DFT results

| Compound | Symmetry | Case | Theory | Remark | Result | experimental value |
|---|---|---|---|---|---|---|
| AlO₃Y perovskite | - | +2.4% uniaxial strain along [100] | rMS-RPBEl | - | volume 10.6 Å³/atom | unstrained AlO3Y (P63/mmc): volume 12.34 Å³/atom (diffraction) |
| Cl₆KLiPd | P312, No. 149 | - | PBEsol | - | elastic Debye temperature 181.2 K | - |
| PbTe₃ | P4/mmm, No. 123 | on the lattice of SnTe3 | AM05 | doubtful: the k-mesh, or the interpolation on it, may be too coarse | density of states within about 0.2 eV of the Fermi level 0.424 states/eV per atom; mean Fermi velocity 10.88 10⁵ m/s | - |
| Ga2Al3P2Sb3 | R3m | - | r2SCAN+SOC | - | volume 25.4 Å³/atom | - |